NbWS3Se in P3m1 was studied in GFN1-xTB (tight binding), where its mean atomic volume equals 17.0 Å3/atom.

LuTaSe4 in P-4m2, #115 was studied in PBE, where its mean atomic volume equals 24.2 Å3/atom.

Within LDA, AlB3N4 in P-6m2, #187 (at 2 GPa) is found to have a mean atomic volume of 9.8 Å3/atom.

Within MACE-MPA-0 (machine-learned potential), SnS2 in P6222, #180 is found to have a mean atomic volume of 37.5 Å3/atom.

Tl2CO in P3m1, #156 was studied in LDA, where its mean atomic volume equals 17.7 Å3/atom.

Within PBE, LuCu2Si2 in I4/mmm, #139 is found to have a mean atomic volume of 15.5 Å3/atom.

Within PET-OMat-S (machine-learned potential), Mo3Ru3Al5 in Cm, #8 (+2.4% biaxial strain in the (001) plane) is found to have a mean atomic volume of 15.2 Å3/atom.

Pd3Ni3GeSi2 in P-6, #174 (-3% biaxial strain in the (0001) plane) was studied in SevenNet-0 (machine-learned potential), where its mean atomic volume equals 12.8 Å3/atom.

Within LDA, AlBP2 in P-6m2 is found to have a mean atomic volume of 19.5 Å3/atom.

Within PBE, TaWC2 in R-3m, #166 is found to have a mean atomic volume of 10.7 Å3/atom.

Within PBE+D3(BJ), TaW2SnSe3S5 in P3m1, #156 (remark: doubtful: the k-mesh, or the interpolation on it, may be too coarse) is found to have a mean atomic volume of 19.8 Å3/atom.

When HfGeO4 (I41/a) is measured, the volume is 10.34 Å³/atom (diffraction). Within MACE-MPA-0 (machine-learned potential), HfGeO4 in P-4m2, #115 is found to have a mean atomic volume of 10.8 Å3/atom.

PdCoOS in R3m, #160 (-1% biaxial strain in the (11-20) plane) was studied in LAK, where its mean atomic volume equals 13.6 Å3/atom.

TiW in Cmmm, #65 (+2% biaxial strain in the (010) plane) was studied in PBE, where its mean atomic volume equals 16.5 Å3/atom.

La2FeAlO6 in R-3 was studied in PBEsol, where its mean atomic volume equals 10.8 Å3/atom.

In the lab, SnO2 (P42/mnm) shows a volume of 11.92 Å³/atom (diffraction). SnO2 in P6322, #182 was studied in PBE, where its mean atomic volume equals 24.9 Å3/atom.

Within PBE+D3(BJ), SbNbS4 in P-6m2 (-1% biaxial strain in the (0001) plane) is found to have a mean atomic volume of 19.9 Å3/atom.

MnGeN2 in P3m1, #156 (-1% biaxial strain in the (0001) plane) was studied in SevenNet-0 (machine-learned potential) (remark: not the ground state), where its mean atomic volume equals 12.0 Å3/atom.

Within PET-OMat-S (machine-learned potential), CoCuRh4O8 in F-43m, #216 is found to have a mean atomic volume of 11.3 Å3/atom.

In experiments on MgAg (Pm-3m), the volume is 18.16 Å³/atom (diffraction). β′-MgAg was studied in PBE, where its mean atomic volume equals 18.6 Å3/atom.

Within PBE, HfZr2TiO8 in P-42m, #111 (+1.5% biaxial strain in the (001) plane) is found to have a mean atomic volume of 11.2 Å3/atom.

Measurements on HfN (Fm-3m) find a volume of 11.53 Å³/atom (diffraction). Within r²SCAN, rock-salt HfN in Fm-3m, #225 is found to have a mean atomic volume of 11.5 Å3/atom.

Within SevenNet-0 (machine-learned potential), CoCu3 in Cmmm, #65 is found to have a mean atomic volume of 11.6 Å3/atom.

Within PBEsol, ordered Sn0.25Si0.75 in P3m1, #156 is found to have a mean atomic volume of 23.3 Å3/atom.